Calculated properties

Within rVV10, B₂GaN₂Sb (Cm) (on the lattice of AlB2N2Sb) (remark: doubtful) is found to have a DOS near EF (about ±0.2 eV) of 0.165 states/eV per atom.
Within SevenNet-0 (machine-learned potential), GeNi₂Si (Pmc2₁) is found to have a lowest optical phonon frequency at Γ (imaginary shown as negative) of 89.62 cm-1.
In the lab, unstrained Tl (P63/mmc) shows a volume of 28.04 Å³/atom (5 K, diffraction). Within PET-OMAD-S (machine-learned potential), hexagonal close-packed Tl (+1% biaxial strain in the (0001) plane) is found to have an atomic volume of 28.8 Å³/atom.
BiInNiZn (P3m1) was studied in DFT (PBE), where its DOS near EF (about ±0.2 eV) equals 0.392 states/eV per atom and its average band velocity magnitude at EF equals 8.134 10⁵ m/s.
As measured, GaMnPt (P63/mmc) has a volume of 15.08 Å³/atom (diffraction). hexagonal GaMnPt (P6₃/mmc) (spins ferromagnetic) was studied in DFT (PBE), where its atomic volume equals 15.1 Å³/atom.
AuCu₂ (Fm-3m) was studied in DFT (PBEsol), where its calculated electronic band gap equals 0.00 eV.
Within DFT-LDA, Hf₄Nb (P-3m1) (at 2 GPa) is found to have an atomic volume of 20.0 Å³/atom.
Within DFT (PBE), BaFe₂O₈P₂ (P-1) is found to have a net magnetization of 0.62 μB per atom.